CdHgZnS3 (P3m1), neutral Cd vacancy (site 2 of 2), 36-atom cell
functional: r2SCAN meta-GGA
remark: doubtful: the moment doesn't fit the electron count, so bands are partly filled on this k-mesh
net spin moment of the cell: 1.556 μB
largest spin moment on one atom: 0.223 μB

Ga3 In1 O6 (R3)
functional: DFT-LDA
remark: doubtful: it includes the strain energy of another functional's geometry
formation energy: -2.0 eV/atom

demicheleite-(I) (bismuth sulfoiodide), neutral I_Bi center, 24-atom supercell
functional: PBE0@PBE
calculated widest gap near the Fermi level: 2.460 eV
calculated gap between filled and empty levels: 2.460 eV
experiment: undoped BiSI (Pnma): band gap 1.59 eV

MgZn3O4 (P3m1), (11-20) surface, 6.5 Å film
functional: HSE06@PBE
ionization energy: 7.4 eV

NiAs-type SnCu (P6_3/mmc)
functional: DFT-LDA
density of states within about 0.2 eV of the Fermi level: 0.326 states/eV per atom
mean Fermi velocity: 11.76 10⁵ m/s

TiNbB4 (P6/mmm), neutral C interstitial, 24-atom cell
functional: DFT (PBEsol)
density of states within about 0.4 eV of the Fermi level: 0.246 states/eV per atom

α-germanium telluride
functional: DFT-LDA
calculated smallest direct gap: 0.495 eV

O6 Sn1 Sr2 Ti1 (I4/m)
functional: DFT (PBEsol)
formation energy: -2.8 eV/atom

Co2 Ni1 Si6 (I4/mmm), (100) surface, 5.6 Å thick film
functional: DFT (PBE)
work function: 5.0 eV

HfPtS2Se2 (Pm), sheet, 1 layer
functional: DFT (PBEsol)
hole mass (harmonic mean over directions): 0.304 m_e

Al1 As3 In2 (Imm2), (010) surface, 12.6 Å thick film
functional: WC
electron affinity: 3.9 eV

Al2 B2 N3 P1 (Fmm2)
functional: DFT (PBEsol)
mean electron effective mass: 0.33 m_e

D023-ZrGa3 (I4/mmm), (100) surface, 6.0 Å thick film
functional: PET-OMat-S (machine-learned potential)
surface energy: 1.2 J/m2

As2 Cu2 Sr1 (I4/mmm), (100) surface, 4.1 Å thick film
functional: r2SCAN meta-GGA
surface energy: 0.9 J/m2

Bi1 Ni1 P1 (Pca2_1), (100) surface, 12.0 Å thick film
functional: DFT (PBE)
density of states within about 0.2 eV of the Fermi level: 0.390 states/eV per atom

SiGe2N4 (I-42d), Sb substituting for Ge, 1 in 8
functional: r2SCAN meta-GGA
lattice constant a: 6.838 Å
lattice constant c: 6.631 Å
mean distance from the doped site to its 4 nearest neighbours: 2.084 Å
change in volume per atom: 3.648 %

Pb1 S1 Se1 Sn1, sheet
functional: DFT-LDA
electron affinity: 3.3 eV

Cd1 Mg1 Se4 Zn2 (P-42m)
functional: PET-OMat-S (machine-learned potential)
volume: 26 Å³/atom

Ta2NbN3 (P-62m), (10-10) surface, 13.5 Å film
functional: DFT (PBE)
remark: doubtful: it includes the strain energy of another functional's geometry
surface energy: 3.3 J/m2

Al2 Ba3 Si2 (Immm), (100) surface, 10.6 Å thick film
functional: DFT (PBEsol)
surface energy: 0.9 J/m2

thortveitite-type cadmium pyrovanadate, (110) surface, 16.6 Å thick film
functional: DFT (PBE)
ionization energy: 7.2 eV

rock salt hafnium nitride, (001) surface, 9.1 Å thick film
functional: DFT (PBEsol)
calculated band gap: 0.0 eV
experiment: bulk HfN (Fm-3m): band gap 0 eV (a metal, no gap)

indium (Im-3m), (110) surface, 7.9 Å thick film
functional: DFT (PBEsol)
work function: 4.0 eV
experiment: In (I4/mmm): work function 4.1 eV (approximate)

Mg1 O2 Zn1 (Pmn2_1), (100) surface, 9.9 Å thick film
functional: revPBE
remark: doubtful: it includes the strain energy of another functional's geometry
surface energy: 1.0 J/m2